Simulation summary

Calculations on TiAg<sub>2</sub>Zn [I4/mmm] with PET-OMAD-S (machine-learned potential) yield a bulk modulus of 119 GPa. With HSE06, we obtain for ordered Sn<sub>0.25</sub>Si<sub>0.75</sub> [Cm] (remark: without LO-TO splitting) a highest Γ-point phonon frequency of 499 cm^-1. Calculations on Li2ZnSiSe2S2 [C2] with HSE06 yield a computed VBM–CBM gap of 4.06 eV. With MACE-MPA-0 (machine-learned potential), we obtain for NbRuNiCu [Pmmm] a mean atomic volume of 13.6 Å3/atom. With r²SCAN+rVV10, we obtain for WHfS<sub>2</sub>Se<sub>2</sub> [R3m] (remark: without LO-TO splitting) a highest Γ-point phonon frequency of 394 cm^-1. Calculations on CdScInO<sub>4</sub> [Imma] with MACE-MPA-0+D3(BJ) (machine-learned potential) yield a VRH shear modulus G of 46.12 GPa, a VRH Young's modulus of 124.4 GPa, a maximum phonon frequency at Γ (simulation cell) of 596.5 cm^-1, an energy of mixing ΔE<sub>mix</sub> (reference states: CdIn<sub>2</sub>O<sub>4</sub> and CdSc<sub>2</sub>O<sub>4</sub>, both in space group Fd-3m) of 22.30 meV per atom, an isotropic Poisson ratio (VRH) of 0.349 and a polycrystalline longitudinal sound velocity of 5.833 km/s. With DD-r²SCANH, we obtain for Ta<sub>2</sub>O<sub>5</sub> (tantala) [Cmmm] (P = 6 GPa) a computed VBM–CBM gap of 4.46 eV. As measured, Ta2O5 (phase not stated) at ambient pressure has a band gap of 4.0 eV. Calculations on ordered In<sub>2.5</sub>Ga<sub>0.5</sub>S<sub>4</sub> [I-4] with PBEsol yield a formation enthalpy of -0.53 eV atom⁻¹. With PBEsol, we obtain for SrFeCoP<sub>2</sub> [I-4m2] a bulk modulus of 103 GPa. Calculations on RuPdNi<sub>2</sub>Si<sub>2</sub> [P4mm] with WC yield a formation enthalpy of -0.58 eV atom⁻¹. Calculations on LaYAg2 [P4/mmm] with optPBE-vdW yield a DOS near E<sub>F</sub> (about ±0.2 eV) of 0.911 states/eV per atom and an average Fermi velocity of 3.919 10⁵ m/s. With WC, we obtain for ordered SrSe<sub>0.25</sub>Te<sub>0.75</sub> [Cmmm] a formation enthalpy of -1.93 eV atom⁻¹. With EV93, we obtain for SbInSe<sub>3</sub> [R3c] an average electron effective mass of 1.29 m0. Calculations on GaSbO<sub>4</sub> (gallium antimonate) [F-43m] with WC yield an average electron effective mass of 0.25 m0. Calculations on ScIrRhAl [I-4m2] with PBEsol+DMFT yield a largest local d moment surviving at long times in the paramagnet of 0.050 Bohr magnetons, a largest instantaneous d-shell magnetic moment of 1.175 Bohr magnetons and a quasiparticle mass renormalisation of 1.034. Calculations on defect chalcopyrite manganese thiogallate (+1.5% biaxial strain parallel to (001)) with rVV10+U yield a computed VBM–CBM gap of 2.07 eV. In the lab, unstrained MnGa2S4 (I-4) shows a band gap of 3.47 eV (single crystal, in the basal plane, spectroscopic ellipsometry).